Compound, Space group, System, Method, Remark, Result, experimental value
Au₃GaBi₂, I4/mmm, same cell size and shape as Au₃SnBi₂, DFT-HSE06, without LO-TO splitting, top zone-centre optical mode 142 cm-1, -
RhCu₂, Fd-3m, -, DFT (LDA), "doubtful: the run may have ended in a false, metastable or unconverged electronic or spin state", mean density of states in a window of roughly ±0.2 eV centred on EF 1.484 states/eV per atom; maximum atom-resolved spin moment 0.006 μB, -
PdTeSe, Pmn2₁, -, DFT-PBEsol, -, ρ(300 K) 58 micro-ohm cm, -
YLa2Ga3, P4/mmm, -, DFT-PBEsol, -, stiffness matrix element C33 89.63 GPa; stiffness matrix element C44 46.77 GPa; νH 0.277; longitudinal wave speed cL in a polycrystal 4.033 km s⁻¹; aggregate shear-wave velocity VS 2.239 km s⁻¹; Debye temperature from elastic constants 256.3 K, -
anatase-type TaNO, -, -, DFT-PBEsol, without LO-TO splitting, top zone-centre optical mode 782 cm-1, "TaNO (P21/c): highest zone-centre phonon = 835 cm⁻¹ (powder, Raman at ambient conditions)"
RbCuC₂, P4₂/mmc, -, WC, -, volume 24 Å3/atom, volume = 25.13 Å³/atom (diffraction)
Ce3Ni2O6, I4/mmm, -, PBEsol+SOC, -, net magnetization 0.1 μB per atom, -
Ti₂VBi, P4/mmm, -, LAK, -, theoretical band-gap energy 0.0 eV, -
delta-GaSe, P6₃mc, uniaxial strain ε = -1% along [1-100], PET-OMat-S+D3(BJ) (machine-learned potential), -, volume 24 Å3/atom, unstrained GaSe (P63mc): volume = 24.41 Å³/atom (diffraction)
RhPt₂Sn, P4/mmm, -, MACE-MPA-0 (machine-learned potential), -, stiffness matrix element C44 77.63 GPa; νH 0.346; longitudinal wave speed cL in a polycrystal 4.293 km s⁻¹; aggregate shear-wave velocity VS 2.085 km s⁻¹; Debye temperature from elastic constants 275.4 K, -
MgLa₂SnO₆, R-3, uniaxial strain ε = +0.8% along [0001], DFT-HSE06, -, theoretical minimum direct band gap 6.165 eV; E(ε) − E(0) 0.538 meV per atom; uniaxial normal stress (compression negative) 1.675 GPa, -
RbTlPdF₃Br, Pm, "+2% (001) biaxial strain, out-of-plane dimension fixed", DFT-r2SCAN, -, mean nearest-neighbor separation 2.296 Å; smallest first-neighbour distance of rubidium 2.845 Å; distance from rubidium to the furthest atom in its first coordination sphere 2.950 Å, -